Computed values

| crystal | symmetry | case | method | remark | result | lab value |
|---|---|---|---|---|---|---|
| ordered Cd0.5Hg0.5Te (100) surface | #31 | 6.9 Å thick film | HSEsol | - | valence band maximum below the vacuum level 5.81 eV | - |
| delta-zinc chloride (010) surface | - | 11.7 Å thick film | GGA-PBEsol | - | mean NN distance 2.221 Å; film thickness t from the outermost nuclear positions 10.42 Å; minimum nearest-neighbour distance 2.098 Å | - |
| γ-TiCu | P4/nmm | - | PET-MAD-S 1.6 (machine-learned potential) | - | volume 14.1 Å³ per atom | volume = 14.22 Å³/atom (diffraction) |
| Li | Im-3m | neutral H interstitial, 54-atom cell | GGA-PBE | - | electronic DOS in a window of about ±0.4 eV centered on the Fermi energy 0.471 states/eV per atom | - |
| CaLaCd2 | - | (110) film, about 11 Å thick | rVV10 | - | work function φ 3.48 eV | - |
| HfTiN2 | P-6m2 | - | SevenNet-0 (machine-learned potential) | - | volume 10.7 Å³ per atom | - |
| ordered LiTa0.75Nb0.25O3 | #146 | - | GGA-PBEsol | - | ρ 6.753 g/cc; mean NN distance 1.938 Å; a 5.141 Å; c-axis length 27.57 Å; mean Nb–neighbor distance (6 nearest neighbors) 1.989 Å; mean Ta–neighbor distance (6 nearest neighbors) 1.992 Å | - |
| AlInGaPSb2 | #20 | - | r²SCAN | - | volume 27.8 Å³ per atom | - |
| WSiC2 | P-4m2 | - | PET-OMat-S (machine-learned potential) | - | volume 11.8 Å³ per atom | - |
| WSeTe | #186 | - | HSEsol | - | calculated smallest valence-to-conduction band gap at the same k-point 1.921 eV | - |
| ordered Ta0.5Nb0.5N | #157 | neutral V_Nb center (6-fold site), cell size N_atoms = 36 | GGA-PBE | - | electronic DOS in a window of about ±0.4 eV centered on the Fermi energy 0.213 states/eV per atom | - |
| MgSc7 | #187 | - | r²SCAN+rVV10 | - | volume 24.5 Å³ per atom | - |
| InAlO3 | #161 | - | DFT-LDA | - | directional harmonic mean hole mass ⟨1/m_h*⟩⁻¹ 2.708 m_0 | - |
| ordered NaTa0.5Nb0.5O3 (11-20) surface | #148 | 11.1 Å thick film | WC | doubtful: it includes the strain energy of another functional's geometry | specific surface energy 1.10 J m⁻² | - |
| 2H-NbS2 | P63/mmc | - | DFT-LDA | - | volume 18.3 Å³ per atom | - |
| PdPtCl4 | - | two-dimensional structure | DFT-LDA | doubtful | EA 5.21 eV | - |